Computed values

compound  space group  method  remark  result  experiment
zinc bichromate  P21, monoclinic  DFT-r2SCAN  -  CB effective mass m_e* at 18° from the a* direction 4.2 m0; electron effective mass along the b axis 6.6 m0; m_e* (18° from [001]) 11 m0  -
KTl2UBr6  R3, rhombohedral  r2SCAN+U  -  formation energy per atom -1.51 eV atom⁻¹  -
Zr3SnP  Cmcm  DFT-r2SCAN  -  V_zz(Sn) -2.76 ×10²¹ V/m²; EFG asymmetry parameter η at the Sn site 0.26; V_zz(P) -1.46 ×10²¹ V/m²; EFG asymmetry parameter η at the P site 0.16  -
LaIr2Ga2  P4/nmm, tetragonal  DFT-r2SCAN  -  volume-normalised absorption cross-section of a small spherical particle in water over 400–700 nm 14 μm²/μm³; volume-normalised absorption cross-section of a small spherical particle in water over 700–1350 nm 4.8 μm²/μm³  -
La4Ni2Ag5  P2/m, monoclinic  DFT-r2SCAN  -  per-atom electron population of the occupied Ag(4d) states 9.8; E_F-referenced center of mass of the occupied Ag 4d partial DOS -5.19 eV  -
ReTeS  F-43m, cubic  DFT-r2SCAN  -  shear modulus of elasticity 48.6 GPa; Young's modulus E 121 GPa; Poisson's ratio (μ) 0.25; mass per unit volume 8.82 g cm⁻³; incompressibility K 80.3 GPa; universal anisotropy 0.10  -
Ta2MnB2  Immm, orthorhombic  r2SCAN with spin–orbit coupling  -  magnetocrystalline anisotropy constant 3.80 MJ/m³; magnetocrystalline anisotropy energy 1.3 meV per magnetic atom  -
MgRhAuZn  F-43m, cubic  DFT-r2SCAN  -  wavelength of the reflectance dip 480 nm; R at the reflectance dip 40 %  -
Ni2Pt8Ge  C2/m, monoclinic  DFT-r2SCAN  -  V/N 14.6 Å3/atom  -
CsGdMnO3  Cmcm, orthorhombic  r2SCAN+U  -  m_e* 0.53 m0  -
olivine-type NaTmGeO4  -  r2SCAN shifted to the HSE06 gap  4f levels left out  E_onset (direct absorption, α = 1/μm) 5.73 eV; computed absorption onset energy minus bandgap 0.18 eV; E_onset (direct absorption, α = 10/μm) 6.53 eV; absorption coefficient at 589 nm from direct transitions 0.00 per μm; ideal PCE at 0.5 μm absorber thickness (direct transitions only) 0.0 %  -
HgNpSnBr6  P312  r2SCAN+rVV10  -  convex hull distance ΔE_hull 152 meV atom⁻¹; atomization energy per atom 3.10 eV atom⁻¹; mass per unit volume 4.92 g cm⁻³; DFT+SOC formation energy -1.084 eV atom⁻¹  -
VRuRhZn  F-43m, cubic  DFT-r2SCAN  -  interband ε_2 at 3 eV 27; interband ε_2 at 5 eV 8.5  -
FeScF6  R-3, rhombohedral  r2SCAN+U  -  m_h (∥ ab) 15 m0  -
KLuCoO3  Cmcm, orthorhombic  r2SCAN+U  -  m_e* 3.40 m0  -
KHgCrCl6  P-31c, trigonal  r2SCAN+U+rVV10  -  V/N 27.2 Å3/atom  -
Y3RuSn3  C2/m, monoclinic  DFT-r2SCAN  -  N_4d(E_F) of Y in states/(eV·Y atom) 0.80; N_4d(E_F) of Ru in states/(eV·Ru atom) 0.84; N_5s(E_F) of Sn in states/(eV·Sn atom) 0.021; N_5p(E_F) of Sn in states/(eV·Sn atom) 0.29  -
MnFe2Pt9  P4/mmm  DFT-r2SCAN  -  shear modulus of elasticity 93.0 GPa; Young's modulus E 247 GPa; Poisson's ratio (μ) 0.33; mass per unit volume 18 g cm⁻³; incompressibility K 241 GPa; universal anisotropy 0.46  -
Sc4TiTa3N8  R-3m, rhombohedral  DFT-r2SCAN  -  visible light transmittance of a 10 nm film 57 %; hyperbolic bandwidth 0.18 eV; avg. Im ε_inter for λ from 800 to 2500 nm 18  -
K2NiF4-type Sr2CoO4  -  r2SCAN+U  -  ρ × λ (worst axis) 507 ×10⁻¹⁶ Ω m²; current spin polarization 100 %  -
MnP-type PdSn  -  DFT-r2SCAN  -  V/N 19.5 Å3/atom  volume 18.74 Å³/atom (diffraction)
HfTaN3  Pnma  DFT-r2SCAN  -  convex hull distance ΔE_hull 68 meV atom⁻¹; atomization energy per atom 7.22 eV atom⁻¹; mass per unit volume 12.62 g cm⁻³; DFT+SOC formation energy -1.480 eV atom⁻¹  -
Sc4BiSb2As  P2/m  DFT-r2SCAN  metallic, and in good metals electrons carry most of the heat  Pugh ratio (K/G) 1.69; longitudinal wave speed c_L 4.67 km/s; shear-wave speed c_s 2.69 km/s; average speed of sound 2.98 km/s; characteristic Debye temperature Θ 305 K; κ_L,min 0.66 W m⁻¹ K⁻¹  -
ordered Ba0.5Sr0.5Zn2  Immm, orthorhombic  DFT-r2SCAN  -  interband ε_2 at 0.5 eV 78; interband ε_2 at 0.75 eV 40; interband ε_2 at 1 eV 31; interband ε_2 at 1.25 eV 22; interband ε_2 at 1.5 eV 15; interband ε_2 at 2 eV 7.4  -